At the r2SCAN level, Al₅AsSb₄ (Cm, no. 8) shows a volume of 28.1 Å3/atom.
In the lab, ZrRuSi (P-62m) shows a volume of 15.78 Å³/atom (diffraction). At the PET-MAD-S 1.6 (machine-learned potential) level, ZrRuSi (P6̄2m, no. 189) shows a volume of 15.8 Å3/atom.